Simulation summary

Calculations on zinc germanium dinitride [R3̄m, no. 166] with BLYP yield a theoretical lowest direct band-gap energy E_dir of 1.009 eV. Experimentally, ZnGeN2 (Pna21) has a band gap of 3.4 eV (vapor-liquid-solid grown, photoluminescence).

Calculations on Mg3BN3 [P4/mmm] with HSE06 yield a theoretical lowest direct band-gap energy E_dir of 1.519 eV.

Calculations on Cd₂MgHg₂ZnS₆ [Cm, no. 8] (biaxially strained by -3% in the (001) plane) with DD-RSH-CAM yield a theoretical lowest direct band-gap energy E_dir of 2.271 eV.

With GLLB-SC, we obtain for CsRbTe2 [Pmc21] (+2% biaxial strain in the (001) plane, other dimensions held) a theoretical lowest direct band-gap energy E_dir of 2.280 eV.

With B1WC, we obtain for Ga₃AlN₄ [I4̄2m, no. 121] (under uniaxial strain of -3% in the [001] direction) a theoretical lowest direct band-gap energy E_dir of 3.498 eV. Experimentally, Ga3AlN4 (alloy, P63mc) has a band gap of 3.95 eV (film, 106 nm, 300 K, spectroscopic ellipsometry).

With ωB97X, we obtain for SbN9 [R-3] (at 2 GPa) a theoretical lowest direct band-gap energy E_dir of 7.816 eV.

With HSE06, we obtain for MgZn₅Te₆ [P3m1, no. 156] a theoretical lowest direct band-gap energy E_dir of 2.262 eV.

Calculations on RbTl₂InBr₄ [P2/m, no. 10] with HSE06 yield a theoretical lowest direct band-gap energy E_dir of 2.668 eV.

Calculations on Zr₂SnS₂Se₄ [P3m1, no. 156] with r2SCAN+D3(BJ) yield a theoretical lowest direct band-gap energy E_dir of 1.188 eV.

Calculations on Zn₃S₂Se [R3m, no. 160] with HSE06 yield a theoretical lowest direct band-gap energy E_dir of 2.633 eV.

Calculations on CsClF [I4/mmm, no. 139] with HSE06 yield a theoretical lowest direct band-gap energy E_dir of 4.794 eV.

With HSE06, we obtain for CsAlSeS [Ama2, no. 40] (under uniaxial strain of +1% in the [001] direction) a theoretical lowest direct band-gap energy E_dir of 3.952 eV.

Calculations on Li₃NbS₃Te [R3m, no. 160] (biaxially strained by -1% in the (0001) plane) with r2SCAN yield a theoretical lowest direct band-gap energy E_dir of 2.757 eV.

Calculations on magnesium monosulfide [P4₂/mnm, no. 136] with r2SCAN yield a theoretical lowest direct band-gap energy E_dir of 4.081 eV.

Calculations on wurtzite zinc monosulfide [P6₃mc, no. 186] (under uniaxial strain of +1.5% in the [11̄00] direction) with HSE06 yield a theoretical lowest direct band-gap energy E_dir of 3.248 eV. In experiments on unstrained ZnS (2H, P63mc), the band gap is 3.91 eV (2 K, gap at Gamma).

With r2SCAN+rVV10, we obtain for SbBiTeSe₂ [Cm, no. 8] a theoretical lowest direct band-gap energy E_dir of 0.714 eV. When SbBiTeSe2 (tetradymite solid solution, R-3m) is measured, the band gap is 0.3 eV (77 K, scanning tunneling spectroscopy).

With LDA (VWN), we obtain for HfZr₂C₃ [P3m1, no. 156] (biaxially strained by +1.6% in the (0001) plane) a theoretical lowest direct band-gap energy E_dir of 0.381 eV.

With DD-RSH-CAM, we obtain for lithium boronitride [P4₂/mnm, no. 136] (under 15 GPa) a theoretical lowest direct band-gap energy E_dir of 6.329 eV.

Calculations on rock-salt BaO [Fm-3m] with r2SCANh yield a theoretical lowest direct band-gap energy E_dir of 3.135 eV. Experimentally, it has a smallest direct gap of 3.98 eV (NaCl type, single crystal, 2 K, direct gap at X point).

Calculations on delafossite YCuO2 [R-3m] (+1% uniaxial strain along [11-20]) with HISS yield a theoretical lowest direct band-gap energy E_dir of 4.598 eV.

With B3LYP, we obtain for CsKAuP [P2₁/m, no. 11] (under 4 GPa) a theoretical lowest direct band-gap energy E_dir of 1.829 eV.

With DD-PBE0, we obtain for PbTi₄O₉ [C2, no. 5] (fixed PbGe₄O₉ cell) a theoretical lowest direct band-gap energy E_dir of 4.604 eV.

With HSE06, we obtain for Cu2Ga2SeTe3 [C2] (-3.6% biaxial strain in the (001) plane, other dimensions held) a theoretical lowest direct band-gap energy E_dir of 1.546 eV, an energy relative to the unstrained structure of 29.30 meV per atom and an average in-plane stress (tensile positive) of -5.403 GPa.

With r2SCAN0, we obtain for Mg₂SeTe [P4/mmm, no. 123] a theoretical lowest direct band-gap energy E_dir of 2.736 eV.